DFT (PBE) predicts that monoclinic O₂Zr (P2₁/c) (under +2.4% shear between [010] and [001]) has a mean NN distance of 2.092 Å, a minimum first-shell coordination distance d_min of Zr of 2.056 Å and a maximum distance from Zr to its first-shell neighbors of 2.338 Å.
HSE06@PBE predicts that a 2D slab of CdHgBr₄ (cadmium mercury bromide) (uniaxially strained in-plane by +0.8%, normal to a shortest lattice vector) has a valence band maximum below the vacuum level of 7.86 eV.
vdW-DF2 predicts that rhombohedral Li₂CdZnF₆ (lithium cadmium zinc fluoride) (R3) ((112̄0) in-plane biaxial strain of -1.5%) has a me* of 0.52 m_0.
PW91 predicts that a 2D slab of CuAlTe₂ (copper aluminum telluride) (uniaxially strained in-plane by +1.5%, normal to a shortest lattice vector) has a valence band maximum below the vacuum level of 4.55 eV.
PBEsol+D3 predicts that a 2D slab of InGaS₂ (indium gallium sulfide) (remark: doubtful) has an EA of 4.25 eV.
DFT (PBE) predicts that monoclinic Ru₂CoNiSi₈ (ruthenium cobalt nickel silicide) (C2/m) has a minimum first-shell coordination distance d_min of Si of 2.198 Å and a maximum distance from Si to its first-shell neighbors of 2.948 Å.
DFT (PBEsol) predicts that hexagonal O₄SiTi (P6̄m2) (remark: doubtful: it includes the strain energy of another functional's geometry) has a formation enthalpy of -2.95 eV atom⁻¹.
r²SCAN+rVV10 predicts that trigonal Mo₃STe₇V (P3m1) (remark: doubtful: it includes the strain energy of another functional's geometry) has a formation enthalpy of -0.38 eV atom⁻¹.
CHGNet 0.3.0 (machine-learned potential) predicts that monoclinic Mn₄ZnO₈ (manganese zinc oxide) (C2/m) ((001) in-plane biaxial strain of +0.8%) has a mean atomic volume of 12.0 A^3/atom.
DFT (PBE) predicts that trigonal C₂GeSi₂Sn (P3m1) (remark: doubtful: it includes the strain energy of another functional's geometry) has a formation enthalpy of 0.51 eV atom⁻¹.
DFT (PBE) predicts that 14H-SiC (P3m1) (+2% biaxial strain in the (0001) plane) has a calculated E_gap of 1.71 eV. In the lab, unstrained SiC (phase not stated) shows a band gap of 3.0 eV (indirect).
DFT (PBE) gives a 2D slab of PbCdBr₄ (lead cadmium bromide) an EA of 3.89 eV.
DFT (PBE) gives orthorhombic Hf₃TiC₄ (hafnium titanium carbide) (Pmmm) ((001) in-plane biaxial strain of +2%) a D(E) averaged from about 0.2 eV below to about 0.2 eV above EF of 0.141 states/eV per atom.
r2SCAN meta-GGA predicts that monoclinic P₄Si₂Sr₃ (C2/c) has a hole eff. mass (directional harmonic avg.) of 1.348 m_0.
DFT (PBEsol) predicts that a sheet of PdNb2S6 (+3.6% biaxial strain in its plane) has an electron work function of 5.86 eV.
r2SCAN meta-GGA gives trigonal ClI₂K₃ (P3̄m1) a calculated E_gap of 4.46 eV.
TASK predicts that orthorhombic PbSeSnTe (Pmn2₁) (under 3 GPa) has a me* of 0.20 m_0.
MACE-MPA-0 (machine-learned potential) gives trigonal Al₂NP (P3m1) a B0 of 118 GPa.
PBE+D3(BJ)-ATM predicts that ScInN2 (P4/mmm) (+2% uniaxial strain along [001]) has a total energy per atom referenced to zero strain of 3.284 meV per atom and a uniaxial stress σ (positive in tension) of 4.241 GPa.
r²SCAN+D3(BJ) predicts that orthorhombic AsB₃GaN₃ (Pmm2) has a calculated minimum direct energy gap of 1.155 eV.
SCAN gives monoclinic ZrSnO₄ (zirconium tin oxide) (Pc) a calculated minimum direct energy gap of 3.436 eV.
DFT (PBEsol) predicts that tetragonal Sr₃GaNbO₇ (strontium gallium niobium oxide) (I4mm) ((001) plane strained biaxially by +2%, remaining dimensions unchanged) has a total energy per atom referenced to zero strain of 10.54 meV per atom and a mean in-plane stress (negative in compression) of 6.298 GPa.
MACE-MPA-0 (machine-learned potential) gives monoclinic CuO₆ScSi₂ (C2/c) a lowest zone-center optical phonon frequency (negative if imaginary) of 53.07 cm-1.
r2SCAN meta-GGA predicts that orthorhombic Ta₂O₅ (tantalum oxide) (Pmm2) has a mean atomic volume of 12.4 A^3/atom. In experiments on Ta2O5 (Pmmm), the volume is 12.73 Å³/atom (diffraction).